First-principles data

InCsAs (space group #12) by PBEsol → volume 35 Å³/atom
Ta3Bi4LiO14 (space group #15) by r2SCAN → volume 14 Å³/atom
Sc2Pb3Ge (space group Pm) by PET-OMat-S (machine-learned potential) → volume 25 Å³/atom
SnNiCu2 (space group #160), pressurized to 2.5 GPa by CHGNet 0.3.0 (machine-learned potential) → volume 14 Å³/atom; vs measured: SnNiCu2 (Fm-3m) at ambient pressure: volume 13.26 Å³/atom (diffraction)
Gd3Pd6Sb5 (space group Pmmn) by PBE+U → volume 22 Å³/atom
CuAg3Cd2Ge2S2Te6 (space group P1), at 4 GPa by HSE06 → volume 27 Å³/atom
Ni3Sb (space group #194), pressurized to 10 GPa by PBEsol → volume 12 Å³/atom; vs measured: Ni3Sb (Pmmn) at ambient pressure: volume 13.02 Å³/atom (diffraction)
ordered Hf0.25Zr0.25Ti0.5O2 (space group #111) by SevenNet-l3i5 (machine-learned potential) → volume 11 Å³/atom
Cu2UP2O10 (space group #12) by SevenNet-0 (machine-learned potential) → volume 14 Å³/atom
Mo2W5 (space group R-3m) by r²SCAN+D3(BJ)-ATM+SOC → volume 16 Å³/atom
Y2CoPtGa4Al8 (space group I4/mmm) by SevenNet-l3i5 (machine-learned potential) → volume 18 Å³/atom
CsBiSe2 (space group #166) by HISS → volume 34 Å³/atom
Ga5ZnRu4 (space group #123) by r²SCAN+SOC → volume 14 Å³/atom
Sc4SbTeSeS (space group #10) by PET-OMAD-S (machine-learned potential) → volume 21 Å³/atom
Ni6CoW (space group #123) by EAM (force field) → volume 11 Å³/atom
PtPdSi2 (space group #26) by SevenNet-l3i5 (machine-learned potential) → volume 15 Å³/atom
C6H6F8O6 (space group #15) by PET-OMat-S+D3(BJ) (machine-learned potential) → volume 11 Å³/atom; vs measured: volume 11.06 Å³/atom (293 K, diffraction)
SnCdCu2SeTe3 (space group #40) by MACE-MPA-0 (machine-learned potential) → volume 30 Å³/atom
AlZnY (space group #194), -3.6% biaxial strain parallel to (0001) by SG4 → volume 19 Å³/atom
NiAs-type AlP (space group P63/mmc), -0.75% biaxial strain in the (11-20) plane by PET-OMAD-S (machine-learned potential) → volume 16 Å³/atom
CSe2 (space group Cmce) by optB88-vdW → volume 29 Å³/atom
Ga8Ni3CoCa4 (space group #8) by PBEsol → volume 17 Å³/atom
HgCaPH (space group #166) by PBEsol → volume 18 Å³/atom
MoPt2 (space group Immm), at 4 GPa by PET-OMAD-S (machine-learned potential) → volume 15 Å³/atom; vs measured: MoPt2 (Immm) at ambient pressure: volume 15.06 Å³/atom (diffraction)
SnIn2Se (space group #43) by r2SCAN → volume 33 Å³/atom
GeSn3TeSe3 (space group Amm2) by PBEsol → volume 26 Å³/atom
WPbCu6Se8 (space group #216) by r2SCAN → volume 23 Å³/atom
In4Fe5Mn (space group #123) by HISS (remark: doubtful: the cell isn't fully relaxed) → volume 18 Å³/atom
Rh2CoAs (space group I4/mmm) by PBEsol → volume 13 Å³/atom
V5Nb (space group #164), [0001] axis strained uniaxially by -1% by r2SCAN → volume 14 Å³/atom
C6H14N4O4S2 (space group #2), pressurized to 1 GPa by r²SCAN+D4 → volume 9 Å³/atom; vs measured: C6H14N4O4S2 (P-1) at ambient pressure: volume 10.37 Å³/atom (100 K, diffraction)
ordered Ba1.5Sr0.5MgSi2O7 (space group #8), [010] axis strained uniaxially by +3% by PET-OMAD-S (machine-learned potential) → volume 15 Å³/atom